Calculated properties

Task: estimate the r2SCAN result for hcp columbium (P6<sub>3</sub>/mmc).
Answer: volume per atom 18.5 Å3/atom
When Nb (Im-3m) is measured, the volume is 17.98 Å³/atom (diffraction).

Q: What does LDA give for tetragonal ZnHf<sub>2</sub> (I4/mmm)?
A: The volume per atom is 18.1 Å3/atom.